RbAu(SeO4)2 (space group C2/m) by DFT (r2SCAN) -> elastic constant (C11) 31.5 GPa, elastic constant (C12) 17.1 GPa, elastic constant (C13) 10.4 GPa, elastic constant (C22) 131 GPa, elastic constant (C23) 11.2 GPa, elastic constant (C33) 35.0 GPa
GaPO4 (space group P2_1, No. 4) by r²SCAN shifted to the HSE06 gap -> refractive index at long wavelengths 1.52, electronic permittivity 2.30, refractive index at 589 nm 1.53, birefringence at long wavelengths 0.003, birefringence at 589 nm 0.003, Abbe number 75; vs experiment: GaPO4 (P3121): electronic permittivity = 2.57 (optical); GaPO4 (quartz type, P3121): refractive index = 1.603 (at 589 nm)
V4O5F7 (space group P1, No. 1) by r²SCAN+U -> largest spin moment within a sphere 0.75 μB
BiAsO4 (space group P2_1/c, No. 14) by DFT (r2SCAN) -> elastic constant (C46) -9.3 GPa
KSrP (space group Pnma, No. 62) by r²SCAN+rVV10 -> hole mass (along b) 1.4 m_e, hole mass (along c) 3.3 m_e, hole mass (along a) 7.7 m_e
Li2CuAs2 (space group C2/m, No. 12) by DFT (r2SCAN) -> calculated band gap 0.0 eV
LiEu3O4 (space group Pnma, No. 62) by hybrid DFT (HSE06) -> calculated least direct gap 0.10 eV
La2Mn2O7 (space group Fd-3m) by hybrid DFT (HSE06) -> sizes of the largest moments within atomic spheres (Mn) 2.80 μB